{"formula": "rhombohedral In3Ga4P7", "sg": "R3m", "xc": "LDA", "computed maximum bandgap in the neighbourhood of the Fermi energy [eV]": 0.588, "computed gap between the highest occupied and lowest unoccupied levels [eV]": 0.588}
{"formula": "tetragonal ordered Sr0.5Ca0.5O", "sg": "P4/mmm", "case": "neutral vacant O site (Va_O) (next to 4 Ca and 2 Sr), 32 atoms/cell", "xc": "HSE06", "computed maximum bandgap in the neighbourhood of the Fermi energy [eV]": 3.090, "computed gap between the highest occupied and lowest unoccupied levels [eV]": 1.403}
{"formula": "LiAlPb2O6", "sg": "R3", "case": "Cd substituting for Li, 1 in 4", "xc": "PBEsol", "computed maximum bandgap in the neighbourhood of the Fermi energy [eV]": 0.613, "computed gap between the highest occupied and lowest unoccupied levels [eV]": 0.000}
{"formula": "post-perovskite MgGeO3", "sg": "Cmcm", "case": "Pb substituting for Ge, 1 in 6", "observed": "undoped MgGeO3 (Pbca): optical gap = 5.68 eV (polycrystal, 295 K, diffuse reflectance)", "xc": "HSE06", "computed maximum bandgap in the neighbourhood of the Fermi energy [eV]": 3.668, "computed gap between the highest occupied and lowest unoccupied levels [eV]": 3.668}
{"formula": "SnGeSi14", "sg": "F-43m", "case": "neutral Sn-on-Si antisite (next to 3 Si and 1 Sn), 32-atom cell", "xc": "CAM-B3LYP", "computed maximum bandgap in the neighbourhood of the Fermi energy [eV]": 3.272, "computed gap between the highest occupied and lowest unoccupied levels [eV]": 3.272}
{"formula": "trigonal RuCd2C6N6", "sg": "P-31m", "case": "Se substitutional on N (Se_N), sublattice concentration 1/18", "xc": "HSE06", "computed maximum bandgap in the neighbourhood of the Fermi energy [eV]": 1.961, "computed gap between the highest occupied and lowest unoccupied levels [eV]": 1.595, "total spin magnetic moment of the cell [Bohr magnetons]": 1, "highest spin magnetic moment among all atomic sites [Bohr magnetons]": 0.442}
{"formula": "V2IrCoSi2", "sg": "Pm", "case": "neutral V vacancy (site 4 of 8), 48-atom cell", "xc": "LDA", "computed maximum bandgap in the neighbourhood of the Fermi energy [eV]": 0.215, "computed gap between the highest occupied and lowest unoccupied levels [eV]": 0.000}
{"formula": "monoclinic Cr2TiO4", "sg": "C2/c", "case": "neutral vacant Ti site (Va_Ti), 28 atoms/cell", "xc": "HSE06", "computed maximum bandgap in the neighbourhood of the Fermi energy [eV]": 2.412, "computed gap between the highest occupied and lowest unoccupied levels [eV]": 2.412, "total spin magnetic moment of the cell [Bohr magnetons]": 0.000, "highest spin magnetic moment among all atomic sites [Bohr magnetons]": 3.104}